First-principles data

TiCrAlC (P-3m1), P3m1 atomic arrangement with 17% mixed pairs
functional: MACE-MPA-0 (machine-learned potential)
transverse sound velocity v_t of the polycrystalline aggregate: 4.627 km/s
θ_D from elastic constants: 659.3 K

PbTi2ZrO6 (P4/mmm)
functional: SevenNet-0 (machine-learned potential)
cell volume per atom: 12.0 Å3/atom

W2Mo2S7Se (P3m1), -1% biaxial strain in the (0001) plane
functional: LDA
calculated minimum vertical band gap: 1.213 eV

Fe3CoPtNi (P3m1), -0.75% isotropic strain within the (0001) plane
functional: r2SCAN
N(E) within ~0.2 eV of E_F: 0.580 states/eV per atom
spin polarization near the Fermi level: -59.03 %
max. atomic spin moment m_s: 2.860 μ_B

AlGa3O6 (Cm), +1.5% (001) biaxial strain, out-of-plane dimension fixed
functional: optB88-vdW
calculated energy band gap: 2.48 eV
experiment: Al0.5Ga1.5O3 (alloy, monoclinic beta, C2/m): band gap 5.15 eV (film, XPS energy loss onset)

GaSc3N4 (P-43m)
functional: PBE
remark: without LO-TO splitting
highest phonon wavenumber at q = 0 (without LO–TO splitting): 611 1/cm

TiNbO4 (Cmmm)
functional: PBE
N(E) within ~0.2 eV of E_F: 0.614 states/eV per atom

GaN, two-dimensional structure
functional: PBEsol+D3
remark: without LO-TO splitting
highest phonon wavenumber at q = 0 (without LO–TO splitting): 774 1/cm

Li3Bi (P63/mmc)
functional: HSE06@PBE
calculated minimum vertical band gap: 1.552 eV

In6TeSe2S3 (Cm)
functional: PBE+D3(BJ)
a-axis length: 6.945 angstrom
lattice parameter b: 12.03 angstrom
c lattice constant: 8.590 angstrom
D_calc: 5.143 g/cm^3
average distance from each atom to its closest neighbor: 2.617 angstrom
lattice angle β of the conventional cell: 105.5 deg

AlBN2 (P3m1), +2.25% shear strain between [1-100] and [11-20]
functional: PET-MAD-S 1.6 (machine-learned potential)
frequency of the lowest Γ-point optical mode (negative values denote imaginary frequencies): 316.6 1/cm

Cs2TlPb3I9 (P-3m1)
functional: HSE06
calculated minimum vertical band gap: 2.003 eV

WTiO4 (Cmmm), +2% biaxial strain in the (010) plane
functional: PBE
cell volume per atom: 11.4 Å3/atom

ZnSiN2 (P3m1), +1% [0001] uniaxial strain
functional: LDA
harmonic mean of the directional hole effective masses: 0.731 m_0
strain-induced change in total energy: 1.240 meV atom⁻¹
longitudinal stress in uniaxial tension (+) or compression (−): 3.900 GPa

In2Ga2N3As (Pm)
functional: PET-OMAD-S (machine-learned potential)
cell volume per atom: 15.9 Å3/atom

Zn2SbBr (P3m1)
functional: PBE
cell volume per atom: 30.9 Å3/atom

Ru4GeSi3 (R3), +1.5% isotropic strain within the (11-20) plane
functional: PET-OMat-S (machine-learned potential)
strain-induced change in total energy: 6.331 meV atom⁻¹
average in-plane stress (tensile positive): 4.884 GPa

SnSi5C6 (P3m1)
functional: HSE06@PBE
calculated energy band gap: 1.59 eV

YIn2GaO6 (R3), lattice fixed to that of ScIn2GaO6
functional: PBEsol
average distance from each atom to its closest neighbor: 2.024 angstrom
mean distance between the yttrium site and the 6 closest atoms: 2.252 angstrom

W2S3Se (P2_1/m)
functional: HSE06@PBE
calculated minimum vertical band gap: 1.949 eV

Y2In3N5 (Immm)
functional: WC
remark: doubtful: the gap is so narrow that the bands may be inverted
m_e*: 0.06 m_0

Ge3Si3N8 (Pm), +2% (010) biaxial strain, out-of-plane dimension fixed
functional: PBEsol
average distance from each atom to its closest neighbor: 1.784 angstrom
shortest N–X distance (X in the first shell): 1.757 angstrom
distance from N to its farthest first-shell neighbor: 1.902 angstrom

GaSb3STe2Se3 (Cm)
functional: MACE-MPA-0 (machine-learned potential)
remark: doubtful: it includes the strain energy of another functional's geometry
ΔH_f: -0.18 eV atom⁻¹

NaF2, two-dimensional structure
functional: PBEsol
N(E) within ~0.4 eV of E_F: 0.203 states/eV per atom

Pb4HgSe5 (I4/mmm)
functional: PET-OMat-S (machine-learned potential)
G_VRH: 20.50 GPa
Hill Young's modulus E_H: 53.44 GPa
C11: 68.89 GPa
C12: 39.75 GPa
C13: 25.09 GPa
C33: 90.00 GPa

Na3LiZn2S4 (Imm2), +1.6% [100] uniaxial strain
functional: r2SCAN
distance from Li to its farthest first-shell neighbor: 2.348 angstrom

WMo3Te8 (Imm2)
functional: rVV10
calculated minimum vertical band gap: 0.888 eV

La2TiMoN4 (P-6m2)
functional: LAK
N(E) within ~0.2 eV of E_F: 0.262 states/eV per atom

SnZnS2 (R3m), +2.4% isotropic strain within the (0001) plane
functional: HSE06@PBE
calculated energy band gap: 1.26 eV

Al2Cu (P-3m1), -2% isotropic strain within the (0001) plane
functional: EAM (force field)
remark: without LO-TO splitting
highest phonon wavenumber at q = 0 (without LO–TO splitting): 327 1/cm

InGa3Se2S2 (P3m1), under 4 GPa
functional: GW (G₀W₀@PBEsol)
calculated minimum vertical band gap: 1.945 eV

In2AlGaS6 (P-6m2)
functional: SevenNet-0 (machine-learned potential)
remark: without LO-TO splitting
highest phonon wavenumber at q = 0 (without LO–TO splitting): 384 1/cm